First-principles data

[DFT-HSE06] alpha-LFP, structure optimized with r2SCAN+U: calculated band gap = 4.18 eV
[HSE06+D3] LiGaS2 (space group Pna21): formation energy = -1.20 eV/atom
[revPBE+D3] calcite-type manganese(II) carbonate (remark: D3 may have made this false): elastic constant C33 = 114 GPa, elastic constant C44 = 38.8 GPa, elastic constant C66 = 56.6 GPa; vs measured: C33 133 GPa (Brillouin scattering), C44 44.5 GPa (Brillouin scattering), C66 66 GPa (Brillouin scattering)
[HSE06+D3] ceria (cerium dioxide) (space group No. 225) (remark: of the electrons alone, at long wavelengths): refractive index = 2.38, birefringence = 0.000; vs measured: refractive index 2.18 (at 550 nm)
[DFT-PBEsol] OsO4 (osmium(VIII) oxide) (space group No. 15): formation energy = -0.98 eV/atom; vs measured: formation enthalpy -93.6 kcal/mol (298 K)
[PBE+U] Bi2Mo2O9 (space group No. 14) (remark: the highest of several in any direction): LO phonon at Γ = 901 cm⁻¹
[PBE0] CsErZnSe3 (space group No. 63): formation energy = -1.63 eV/atom
[HSE06, corrected for spin-orbit coupling] HgSb4S8 (space group No. 15): calculated least direct gap = 2.47 eV
[r2SCANh] orthorhombic lanthanum rhodate: calculated least direct gap = 1.73 eV; vs measured: band gap 1.6 eV (perovskite, approximate value)
[revTPSS] FeGa3 (iron trigallide) (space group No. 136): volume = 15.3 Å³/atom; vs measured: volume 16.12 Å³/atom (diffraction)
[RPA] Li3N (space group P6/mmm), on the r2SCAN structure: formation energy = -0.45 eV/atom; vs measured: formation enthalpy -164.56 kJ/mol (298 K)
[vdW-DF2] antifluorite rubidium monoxide (space group No. 225): lattice constant a = 6.948 Å; vs measured: a = 6.74 Å (fluorite, X-ray diffraction)
[BLYP] orthorhombic palladium diselenide (space group No. 61) (remark: it relaxed far from the starting structure): volume = 51.5 Å³/atom; vs measured: volume 21.20 Å³/atom (diffraction)
[DFT-PBE] Re2O7 (space group P212121) (remark: it relaxed far from the starting structure): lattice constant a = 5.632 Å, lattice constant b = 13.136 Å, lattice constant c = 16.662 Å; vs measured: a = 5.448, b = 12.508, c = 15.196 Å (diffraction, on the paper's own axes)
[PBE+D3] Mo2BC (molybdenum borocarbide) (space group No. 63): isotropic shear modulus = 201 GPa, isotropic Young's modulus = 503 GPa, isotropic Poisson's ratio = 0.251, elastic constant C11 = 558 GPa, elastic constant C12 = 212 GPa, elastic constant C13 = 231 GPa; vs measured: Young's modulus 460 GPa (orthorhombic)
[PBE0] wolframite InTaO4 (space group P2/c): bulk modulus = 193 GPa; vs measured: bulk modulus 179 GPa (wolframite)